SbMnSe5 [P21/m] by HSE06 → calculated energy band gap 0.00 eV
RbNaCdTe2 [P2/c] by HSE06 → calculated energy band gap 2.26 eV
InGa₄P₄Sb [Imm2, no. 44], +1% (001) biaxial strain by HSE06 (remark: doubtful: the cell may not be fully relaxed) → calculated energy band gap 0.92 eV
C₁₉Cr₂Fe₃O₁₉Sb₂ [P1̄, no. 2] by HSE06 → calculated energy band gap 2.78 eV
ScGe₂BiTe₅ [P3m1, no. 156], -1% (0001) biaxial strain by evGW0@r2SCAN → calculated energy band gap 0.95 eV
Ti5Te4 [I4/m], at 1.5 GPa by LDA → calculated energy band gap 0.00 eV
Sr₂Ta₂O₇ [Cmc2₁, no. 36], +2% (001) biaxial strain by M06-SX → calculated energy band gap 4.88 eV [expt.: unstrained Sr2Ta2O7 (Cmcm): band gap 4.6 eV]
CuCoS₂ [P6₃/mmc, no. 194] by PBEsol+DMFT → calculated energy band gap 0.26 eV
C₂₂H₁₄N₂ [P2₁/c, no. 14] by r2SCAN+rVV10 → calculated energy band gap 2.33 eV
AgPtCuAl₅ [P4mm, no. 99] by SCAN → calculated energy band gap 0.00 eV
MgAg₆Al [P4/mmm, no. 123] by HSE12s → calculated energy band gap 0.00 eV
W₃VS₂Se₄Te₂ [P3m1, no. 156] by HSEsol → calculated energy band gap 0.00 eV
LaCu₃O₄ [Pm3̄n, no. 223], P = 12 GPa by PBEsol+D3(BJ)+U → calculated energy band gap 0.00 eV
Tl₂PdF₃I [Amm2, no. 38] by HSE06 → calculated energy band gap 2.04 eV
AlGaTe₂ [P4/nmm, no. 129], -1.5% (001) biaxial strain by HSE06 → calculated energy band gap 0.00 eV
Sb₂STe₂ [C2/m, no. 12] by HSE06+D3(BJ) → calculated energy band gap 0.00 eV
GaNbO₄ [Cmmm, no. 65] by HSE06 → calculated energy band gap 3.20 eV
CaPd₃Ge [Imma, no. 74], at the lattice parameters of BaPd₃Ge by HSE06 → calculated energy band gap 0.00 eV
In₂Al₃N₅ [C2/m, no. 12], biaxially strained by +2% in the (001) plane, cell otherwise fixed by PBEsol → calculated energy band gap 1.81 eV
Hf₃Cr₂In₃ [Immm, no. 71], collinear AFM, moments changing sign from one (001) plane to the next by HSE06 → calculated energy band gap 0.00 eV
tetragonal SrC2 [I4/mmm] by GW (G0W0@PBE) → calculated energy band gap 3.36 eV
Y2AsBi [P4/mmm] by r2SCAN+rVV10 → calculated energy band gap 0.00 eV
CoAuCu₄Sn₆ [P3̄m1, no. 164], P = 20 GPa by LDA → calculated energy band gap 0.00 eV
Al₇NP₃As₃ [R3m, no. 160] by HSE06 → calculated energy band gap 0.87 eV
Hf3Al5 [Pmmm] by LDA → calculated energy band gap 0.00 eV
BeCdZnSe₃ [Imm2, no. 44], -3.6% axial strain along [010] at fixed cross-section by DD-r2SCANH → calculated energy band gap 2.68 eV
C2H6Zn [P21/c], at 0.5 GPa by rVV10 → calculated energy band gap 4.04 eV
9R-BaSiO₃, +1.5% (0001) biaxial strain by SCAN → calculated energy band gap 3.90 eV
WMo₂S₂Se₄ [Cm, no. 8], biaxially strained by -3.6% in the (001) plane, cell otherwise fixed by HSE06+D3 → calculated energy band gap 1.43 eV
CoNiB2 [Pmc21] by HSE06 → calculated energy band gap 0.00 eV
CsH [Pm3̄m, no. 221], +1% (111) biaxial strain by HSE06 → calculated energy band gap 3.59 eV [expt.: CsH (Fm-3m): band gap 4.4 eV (at zero pressure)]
Mn3Cr5Fe3Si5 [R3m], +3% biaxial strain in the (0001) plane, other dimensions held by PBEsol+DMFT → calculated energy band gap 0.00 eV